crystal, symmetry, case, method, result, experiment
Sc₅BiSe₄, Immm, -, r²SCAN, lattice constant a 3.943 Å; lattice constant b 5.600 Å; lattice constant c 19.68 Å, -
ordered Ta₀.₈₇₅Nb₀.₁₂₅N, C2, "phosphorus at the nitrogen position (site 4 of 4), 1 of 24 replaced", r²SCAN, lattice constant a 6.514 Å; lattice constant b 5.120 Å; lattice constant c 10.61 Å; mean distance from the doped site to its 6 nearest neighbours 2.344 Å; change in volume per atom 2.014 %, -
In₅N₃P₂, Cm, "lead at the indium position (site 3 of 5), 1 of 15 replaced", r²SCAN, lattice constant a 6.553 Å; lattice constant b 3.784 Å; lattice constant c 15.87 Å; mean distance from the doped site to its 4 nearest neighbours 2.541 Å; change in volume per atom 1.160 %, -
V3P, Pm-3n, -, r²SCAN, lattice constant a 4.600 Å, -
Al₇P₂As₅, I-4m2, -, r²SCAN, lattice constant a 3.974 Å; lattice constant c 39.33 Å, -
CeRh₂Sn₂, P4/nmm, -, PBEsol, lattice constant a 4.398 Å; lattice constant c 10.74 Å; density 9.329 g/cm³; mean distance to the nearest neighbour 2.732 Å; shortest distance between two atoms 2.538 Å, a = 4.472 Å (polycrystal)
yttrium monoaluminate (YAlO₃), R-3c, -, HSE06, lattice constant a 5.253 Å; lattice constant c 12.62 Å, -
Ca2Pt3NiGe4, C222, "Sn substituting for Ge (site 2 of 3), 1 in 12", r²SCAN, lattice constant a 6.003 Å; lattice constant b 6.006 Å; lattice constant c 10.26 Å; mean distance from the doped site to its 4 nearest neighbours 2.641 Å; change in volume per atom 1.401 %, -
FeHfF6, Fm-3m, -, r²SCAN, lattice constant a 8.067 Å, -
VP₂O₇, P2₁, "niobium at the vanadium position, 1 of 4 replaced", r²SCAN, lattice constant a 4.851 Å; lattice constant b 8.016 Å; lattice constant c 6.997 Å; mean distance from the doped site to its 6 nearest neighbours 1.967 Å; change in volume per atom 4.039 %, -
InGa5AlSb7, P1, middle pair, HSE06, lattice constant a 7.590 Å; lattice constant b 7.591 Å; lattice constant c 15.80 Å; shortest distance between the two In atoms 6.204 Å, -
Zr₂TiVC₄, R3m, "chromium at the vanadium position, 1 of 4 replaced", r²SCAN, lattice constant a 3.183 Å; lattice constant c 30.86 Å; mean distance from the doped site to its 6 nearest neighbours 2.178 Å; change in volume per atom 0.136 %, -